We ran r2SCAN meta-GGA on Mo$_{3}$Fe in Pm$\bar{3}$n, #223 (at the lattice parameters of V$_{3}$Fe) and found that its ν$_{VRH}$ is 0.337, its polycrystalline longitudinal sound velocity is 7.960 km s⁻¹, its transverse acoustic velocity v$_{T}$ in polycrystalline form is 3.951 km s⁻¹ and its Debye temperature Θ$_{D}$ from the average sound velocity is 572.2 K.
We ran GGA-PBEsol on TiMo$_{3}$W$_{2}$PtAl in Pm, #6 and found that its calculated energy gap is 0.00 eV.
When Al in P6/mmm is calculated with rSCAN, the volume is 18.4 Å3/atom. Experiment gives Al (Fm-3m) a volume of 16.60 Å³/atom (diffraction).
When ZnMgSe2 in Cm (Pm order) is calculated with HSE06 hybrid DFT, the volume is 24.7 Å3/atom.
When Mg$_{2}$PdO$_{3}$ in Immm, #71 is calculated with MACE-MPA-0 (machine-learned potential), the volume is 10.3 Å3/atom.
When Cs$_{2}$Rh$_{2}$NiS$_{4}$ in Cmme, #67 is calculated with GGA-PBEsol, the volume is 24.3 Å3/atom.
When TlSbSe$_{2}$ in R$\bar{3}$m, #166 is calculated with r2SCAN meta-GGA, the volume is 28.8 Å3/atom. Experimentally, TlSbSe2 (Cmmm) has a volume of 28.21 Å³/atom (diffraction).
When La$_{2}$PdCu in P4/mmm, #123 is calculated with PET-OMAD-S (machine-learned potential), the Voigt–Reuss–Hill shear modulus is 11.06 GPa, the Young's modulus (Voigt–Reuss–Hill average) is 31.45 GPa, the stiffness matrix element C11 is 83.97 GPa, the stiffness matrix element C12 is 60.99 GPa, the stiffness matrix element C13 is 59.41 GPa and the stiffness matrix element C33 is 76.89 GPa.
We ran M08-SO on H$_{4}$CoO$_{2}$Br$_{2}$ in C2/m, #12 (remark: doubtful: the cells may differ in a second way, such as a distortion that only some of them made, so their differences needn't come from the stated change) and found that its calculated energy gap is 6.76 eV.
When Li$_{5}$PS$_{4}$Cl$_{2}$ in Amm2, #38 ([010] axis strained by -4.5%, remaining dimensions unchanged) is calculated with GGA-PBEsol, the hole effective mass m$_{h}$* harmonically averaged over directions is 1.081 mₑ, the total energy per atom referenced to zero strain is 6.962 meV per atom and the uniaxial stress (+ tensile, − compressive) is -2.616 GPa.
When SnAu2SbBi2 in Cm (at 2 GPa) is calculated with optPBE-vdW (remark: doubtful: the k-mesh, or the interpolation on it, may be too coarse), the D(E) averaged from about 0.2 eV below to about 0.2 eV above E$_{F}$ is 0.360 states/eV per atom.
We ran MACE-MPA-0 (machine-learned potential) on NdGaO$_{3}$ in Pnma, #62 ((001) plane strained biaxially by +3%) and found that its volume is 12.4 Å3/atom. As measured, unstrained NdGaO3 (Pnma) has a volume of 11.44 Å³/atom (diffraction).
When Co$_{5}$Pt$_{6}$ in Immm, #71 is calculated with r2SCAN meta-GGA, the calculated density is 15.72 g/cm^3, the mean nearest-neighbour distance is 2.584 Å, the lattice constant a is 3.801 Å, the b-axis length is 7.048 Å, the c-axis length is 11.55 Å and the d$_{avg}$ (Pt site to first-shell neighbours) is 2.793 Å.
When Hg$_{6}$S$_{3}$SeTe$_{2}$ in Cm, #8 is calculated with GGA-PBEsol, the formation energy from the elements is -0.13 eV per atom.
We ran vdW-DF-C09 on murdochite-type Mg$_{6}$MnO$_{8}$ and found that its magnetic moment is 0.20 μB/atom.
When Si$_{4}$H$_{8}$N$_{2}$S$_{2}$ in C2/c, #15 ((100) plane strained biaxially by -1%) is calculated with r2SCAN+rVV10, the maximum first-shell N–neighbour separation r$_{max}$ is 1.468 Å and the ε$_{⊥}$ (normal to the (100) plane) is 0.778 %.
When NbS in Fm$\bar{3}$m, #225 is calculated with HSE06 hybrid DFT (remark: doubtful: it includes the strain energy of another functional's geometry), the formation energy from the elements is -0.51 eV per atom.
We ran r2SCAN meta-GGA on In$_{6}$P$_{3}$BiSb$_{2}$ in P3m1, #156 and found that its calculated density is 5.552 g/cm^3, its mean nearest-neighbour distance is 2.639 Å, its lattice constant a is 4.419 Å, its c-axis length is 21.83 Å and its mean Bi-site bond distance (CN = 4) is 2.851 Å.
We ran r2SCAN meta-GGA on ScTe2 in Immm (+1% uniaxial strain along [010]) and found that its lattice constant a is 3.990 Å, its b-axis length is 6.027 Å, its c-axis length is 13.82 Å, its calculated density is 5.996 g/cm^3, its mean nearest-neighbour distance is 2.920 Å and its d$_{min}$(Sc–first shell) is 2.890 Å.
We ran r2SCAN meta-GGA on Co$_{2}$PtNi$_{2}$Al$_{5}$ in Amm2, #38 and found that its magnetic moment is 0.18 μB/atom.
When C$_{13}$H$_{16}$Ru in P2$_{1}$2$_{1}$2$_{1}$, #19 (pressurized to 8 GPa) is calculated with HISS, the m$_{e}$* is 3.52 mₑ.
When TaW2SnS8 in P3m1 (+3% uniaxial strain along [11-20]) is calculated with r2SCAN+D3(BJ), the lattice constant a is 3.308 Å, the c-axis length is 24.46 Å, the calculated density is 6.495 g/cm^3, the mean nearest-neighbour distance is 2.455 Å, the d$_{min}$(Sn–first shell) is 2.516 Å and the maximum first-shell Sn–neighbour separation r$_{max}$ is 2.536 Å.
When Si2C3 in Imm2 is calculated with r2SCAN+rVV10, the formation energy from the elements is 0.48 eV per atom.
We ran EAM (force field) on gamma′-Ni$_{3}$Al ((001) plane strained biaxially by -1%) and found that its volume is 10.9 Å3/atom.